First-principles data

Within OFR2, TiNbW2C3 [Cm] (SL with (m, n) = (1, 1)) is found to have a density of states within about 0.4 eV of the Fermi energy of 0.332 states/eV per atom.
Y4Zn2MgAl [P4/mmm] (SL with (m, n) = (1, 1)) was studied in DFT (PBEsol), where its formation enthalpy equals -0.32 eV atom⁻¹.
Within HSE06 hybrid DFT, Ge4SeSTe2 [Pm] (2 + 2 superlattice) is found to have a strong-absorption edge at α = 10 × 10⁴ cm⁻¹ of 1.035 eV, a R(589 nm) of 42.33 %, a n(589 nm) of 4.357, an extinction coefficient at 589 nm of 1.233, a n(193 nm) of 1.119 and an extinction coefficient at 193 nm of 2.331.
ordered Sr0.5Ca0.5IrO3 [C2/m] (SL with (m, n) = (2, 2)) was studied in DFT (PBEsol), where its density of states within about 0.4 eV of the Fermi energy equals 0.487 states/eV per atom, its spin polarization P close to the Fermi level equals -2.39 % and its highest spin moment of any atom equals 0.282 μB.
Experiment gives PtSi (Pnma) a volume of 14.95 Å³/atom (diffraction). orthorhombic PtSi [Pnma] was studied in DFT (PBEsol), where its volume equals 14.9 Å³/atom.
Pt2B [Pnnm] was studied in MACE-MPA-0 (machine-learned potential), where its formation enthalpy equals -0.25 eV atom⁻¹.
InHSe [P-1] was studied in r²SCAN+D3(BJ), where its volume equals 24.5 Å³/atom.
In experiments on ZrO2 (phase not stated), the shear modulus is 95 GPa (ceramic, 298 K, dense, CaO-stabilised) and the Young's modulus is 200 GPa (ceramic, in tension). Within DFT (PBEsol), anatase-type ZrO2 is found to have a VRH shear modulus G of 36.84 GPa, an isotropic Young's modulus in the Voigt–Reuss–Hill (VRH) scheme of 103.6 GPa, a C11 of 332.6 GPa, a C12 of 108.2 GPa, a C13 of 143.3 GPa and a C33 of 219.2 GPa.
CuNi [P-3m1] (SL with (m, n) = (4, 4)) was studied in vdW-DF, where its density of states within about 0.4 eV of the Fermi energy equals 0.993 states/eV per atom, its spin polarization P close to the Fermi level equals -50.36 % and its highest spin moment of any atom equals 0.604 μB.
Within HSEsol, a two-dimensional (2D) nanosheet of TaSe2 (bilayer, parallel stacking, Se over Ta) is found to have a work function φ of 4.81 eV.
Within r²SCAN+rVV10, a sheet of GeSb2Se4 (two layers, parallel, Se over Ge) (remark: doubtful: the k-mesh, or the interpolation on it, may be too coarse) is found to have a work function φ of 5.66 eV.
Within BLYP, AlNbO4 [Fd-3m] (remark: doubtful) is found to have a CBM effective mass of 2.22 mₑ.
TaNbCr2C2 [P3m1] was studied in r2SCAN meta-GGA, where its formation enthalpy equals -0.20 eV atom⁻¹.
Within PET-OMat-S (machine-learned potential), Zr6PtPd [Pm-3] is found to have a formation enthalpy of -0.43 eV atom⁻¹.
ordered Zr0.5Ti0.5GeO4 [I-4m2] (SL with (m, n) = (1, 1)) was studied in QSGW, where its calculated bandgap equals 5.78 eV.
Within DFT (PBEsol), Mo3Cd [Pm-3n] is found to have a volume of 15.9 Å³/atom.
ordered Li0.5Na0.5NbSe3 [Amm2] was studied in AM05, where its CBM effective mass equals 0.70 mₑ.
Within PET-OMAD-S+D3(BJ) (machine-learned potential), CsKRbAu3As2 [R3m] (SL with (m, n) = (1, 1)) is found to have an elastic Debye temperature θ_D of 143.2 K.
Within HSE03, Co4LiGaGe2 [P4/mmm] (1 + 1 superlattice) is found to have a density of states within about 0.4 eV of the Fermi energy of 0.328 states/eV per atom.
Ba2SrMgSe2S2 [P2/m] (SL with (m, n) = (2, 2)) was studied in HSE06 hybrid DFT, where its harmonic mean of the directional hole effective masses equals 0.571 mₑ.
ZrSnSe2S2 [C2] (SL with (m, n) = (1, 1)) was studied in PET-OMat-S (machine-learned potential), where its VRH shear modulus G equals 6.13 GPa, its isotropic Young's modulus in the Voigt–Reuss–Hill (VRH) scheme equals 14.86 GPa, its maximum zone-centre phonon frequency ω_max of the modelled cell equals 350.5 1/cm, its Poisson's ratio ν_H in the Hill approximation equals 0.212, its longitudinal acoustic velocity (polycrystalline average) equals 2.165 km/s and its v_t (polycrystal) equals 1.308 km/s.
Pt2Cu3Ag3 [R-3m] (SL with (m, n) = (2, 2)) was studied in r2SCAN meta-GGA, where its formation enthalpy equals -0.03 eV atom⁻¹.
Within PET-OMat-S (machine-learned potential), TaWRu4In2 [P-3m1] (SL with (m, n) = (3, 3)) is found to have a volume of 16.0 Å³/atom.
Within LAK, ordered GeS0.5Te0.5 [Pm] is found to have a strong-absorption edge at α = 10 × 10⁴ cm⁻¹ of 1.006 eV, a R(589 nm) of 41.22 %, an extinction coefficient at 589 nm of 1.167, a n(193 nm) of 1.295 and an extinction coefficient at 193 nm of 2.279.
Within HSE06+BSE, MgAl2Se2S2 [P-4] (SL with (m, n) = (2, 2)) is found to have a n_BSE(589 nm) of 2.432.
Within PBE0, ordered Ba0.5Ca0.5Mg2Sb2 [Cmme] (SL with (m, n) = (2, 2)) is found to have a median energy of optical excitations of 4.120 eV.
Within MACE-MPA-0 (machine-learned potential), TaTiCo6 [I4mm] (1 + 1 superlattice) is found to have a volume of 12.1 Å³/atom.
CsRbKCu3AsP [R3m] (SL with (m, n) = (1, 1)) was studied in r2SCAN meta-GGA, where its CBM effective mass equals 0.58 mₑ.
ordered Zr0.5Ti0.5Si [Pmn2_1] was studied in r2SCAN meta-GGA, where its volume equals 16.2 Å³/atom.
Within PET-MAD-S 1.6 (machine-learned potential), In2AlGaN2As2 [Pc] (2 + 2 superlattice) is found to have a volume of 18.9 Å³/atom.
LaAgPb [P63mc] was studied in PBEsol+SOC, where its density of states within about 0.4 eV of the Fermi energy equals 0.274 states/eV per atom.
BaAu2Ga2 [P4/nmm] was studied in MACE-MPA-0 (machine-learned potential), where its K_0 equals 55 GPa.